crystal & symmetry & case & method & remark & result & measured \\
\hline
MnPO4 & Cmcm & - & LDA & doubtful: it includes the strain energy of another functional's geometry & heat of formation -2.23 eV per atom & - \\
BiSbS3 & - & neutral Sb-on-S antisite defect (next to 1 Bi and 2 Sb) in a sheet, 20-atom cell, from the pure elements & r²SCAN & - & E_f 1.41 eV & - \\
Mn9Cu3C2N & P-3m1 & - & GGA-PBEsol & - & crystallographic density Dx 7.502 g/cm3; mean nearest-neighbor separation 2.035 angstrom; unit cell dimension a 5.325 angstrom; unit-cell edge length c 6.518 angstrom; average distance between N and its 6 nearest neighbours 1.874 angstrom; average distance between C and its 6 nearest neighbours 1.886 angstrom & - \\
GeSiO4 & P21, No. 4 & (001) surface, 14.1 Å film & HSE06@PBE & - & computed bandgap energy 4.84 eV & - \\
B2 NiAl & Pm-3m & (110) surface, 6.1 Å film & GGA-PBE & - & work function φ 4.74 eV & work function 4.8 eV (single crystal, (110) face) \\
CuSnO2 & P4mm, No. 99 & - & PBE+D3(BJ) & - & V/N 15.3 A^3/atom & - \\
Cd3SSeTe & Imm2 & (010) surface, 4.4 Å film & PET-MAD-S 1.6 (machine-learned potential) & - & surface energy γ 0.29 J/m2 & - \\
Ti2CTe2 & I4/mmm, No. 139 & free-standing 2D crystal, 3 layers & rev-vdW-DF2 & - & computed bandgap energy 0.00 eV & - \\
CuPt-ordered GaAlAs2 & - & (11-20) surface, 6.0 Å film & GGA-PBEsol & - & surface energy γ 0.80 J/m2 & - \\
InAlO3 & C2/m, No. 12 & (100) surface, 18.9 Å film & GGA-PBE & - & CBM depth below vacuum 4.04 eV & - \\
fcc nickel & - & (111) surface, 10.2 Å film & GGA-PBEsol & doubtful: it includes the strain energy of another functional's geometry & surface energy γ 2.31 J/m2 & Ni (Fm-3m): mean surface energy 1.73 J/m² \\
Sb2SSeTe & P21/m & (010) surface, 6.1 Å film & GGA-PBE & doubtful: the cell's symmetry or starting geometry may have kept it from a lower structure & surface energy γ 0.40 J/m2 & - \\
ruthenium metal & Fm-3m, No. 225 & (311) surface, 13.5 Å film & LDA & - & mean nearest-neighbor separation 2.587 angstrom; film thickness measured between the outermost atomic centers 12.14 angstrom; shortest interatomic distance d_min 2.523 angstrom & - \\
inverse spinel magnesium ferrite & Imma, No. 74 & - & HSE03 & - & computed largest gap near EF 2.509 eV; computed energy separation between the highest filled and lowest empty states 2.509 eV; largest local spin magnetic moment μ_spin 4.209 Bohr magnetons & MgFe2O4 (spinel, Fd-3m): ordered moment 3.89 μB (for Fe, Fe3+ on tetrahedral A site, 14 mol% Mg on A sites, neutron diffraction) \\
tin ditelluride & Pa-3, No. 205 & (001) surface, 7.5 Å film & LDA & - & CBM depth below vacuum 4.04 eV & - \\
PbSb2O6-type calcium metaantimonate & - & (11-20) surface, 5.3 Å film & GGA-PBE & - & VBM depth below vacuum 7.15 eV & - \\